At the r2SCAN level, orthorhombic Ga2PtMg [No. 63] shows a volume per atom of 17.0 Å³/atom. At the r²SCANh level, monoclinic GaCd7Mg23CuO32 [No. 8] shows a volume per atom of 12.7 Å³/atom. At the r2SCAN level, orthorhombic Ta2HfN5 [No. 63] shows a volume per atom of 13.3 Å³/atom. According to r2SCAN, rhombohedral HfSc3C2 [No. 166] has a volume per atom of 17.2 Å³/atom. At the r2SCAN level, trigonal Al3Ni5Mn4 (11-20) [No. 156] shows a γ_surf of 1.80 J/m^2. According to r²SCAN+rVV10, orthorhombic HfPb2S4 (110) [No. 55] has a γ_surf of 0.43 J/m^2. According to r2SCAN, cubic NbBaO3 [No. 195] (remark: the magnetic order is undecided) has a maximum magnetic moment on an individual atom of 0.13 Bohr magnetons, a μ0M of 0.03 T and an absolute spin polarisation at the Fermi level of 100 %. At the r2SCAN level, cerussite (lead carbonate) [No. 62] shows a volume per atom of 13.5 Å³/atom. As measured, it has a volume of 13.54 Å³/atom (diffraction).